DFT results

formula; space group; system; functional; volume [Å³ per atom]; measured
WPO₅; No. 62; -; PBEsol; 14.2; WPO5 (Pna21): volume = 13.67 Å³/atom (diffraction)
ordered Ba₀.₅Sr₀.₅O; No. 166; -; PBEsol+D3(BJ); 18.2; -
lanthanum palladium indium oxide (LaPdInO₄); No. 107; under 8 GPa pressure; PBE; 13.1; -
ordered In₀.₂₅Ga₀.₇₅P₀.₇₅Sb₀.₂₅; No. 25; ε_[100] = +2.4%, uniaxial; optB88-vdW; 25.0; -
BiO2; P42/mnm; at 2 GPa; r2SCAN; 15.2; BiO2 (P21/m) at ambient pressure: volume = 23.80 Å³/atom (298 K, diffraction)
ordered HfSnS₃.₅Se₀.₅; No. 8; ε_[001] = +1%, uniaxial; PBEsol; 23.3; -
Sb₂O₅ (antimony(V) oxide); No. 14; biaxially strained by +1.6% in the (100) plane; PET-MAD-S 1.6 (machine-learned potential); 11.7; unstrained Sb2O5 (C2/c): volume = 11.37 Å³/atom (diffraction)
magnesium lithium germanide (Mg₂LiGe); No. 216; -; PET-OMat-S (machine-learned potential); 19.1; -
ordered Mg₀.₅Zn₀.₅O; No. 115; -; PET-MAD-S 1.6 (machine-learned potential); 11.8; -
CsCeO2; P4/mmm; +2% uniaxial strain along [001]; PBE; 24.2; -
rubidium tantalum oxide (Rb₃TaO₈); No. 121; ε_[100] = +2.4%, uniaxial; r2SCAN; 17.0; unstrained Rb3TaO8 (I-42m): volume = 16.76 Å³/atom (diffraction)
tantalum titanium silicide (TaTi₃Si₈); No. 25; -; MACE-MPA-0 (machine-learned potential); 14.4; -
YNbO₄ (yttrium niobate); No. 119; -; MACE-MPA-0 (machine-learned potential); 15.3; YNbO4 (C2/c): volume = 12.36 Å³/atom (diffraction)
Ca2TiVO6; P4/mmm; at 3 GPa; CHGNet 0.3.0 (machine-learned potential); 11.4; -
MgZnGeSb₂; No. 187; -; PBEsol; 25.8; -
AlB2-type TaB2; P6/mmm; at 6 GPa; SCAN; 8.9; TaB2 (P6/mmm) at ambient pressure: volume = 8.90 Å³/atom (diffraction)